DFT results

[LAK] (0001) β-tin(IV) nitride surface, 3.5-Å-thick slab: theoretical band gap = 1.44 eV [lab value: bulk Sn3N4 (γ, spinel, Fd-3m): band gap 1.6 eV (direct, approximate)]
[rev-vdW-DF2] molybdenum phosphide (MoP) [P-6m2, No. 187], (11-20) surface, 4.9-Å-thick slab: theoretical band gap = 0.00 eV [lab value: bulk MoP (P-6m2): band gap 0 eV (a metal, no gap)]
[HSE06 hybrid DFT] ordered AlAs0.5Sb0.5 [R3m, No. 160]: theoretical band gap = 1.10 eV
[rev-vdW-DF2] chromium sulfur bromide (CrSBr) [Pmmn, No. 59], two-dimensional crystal, 1-layer slab: theoretical band gap = 0.47 eV [lab value: CrSBr (Pmmn): optical gap 1.32 eV (film, 15 layers, 4 K, micro-photoluminescence)]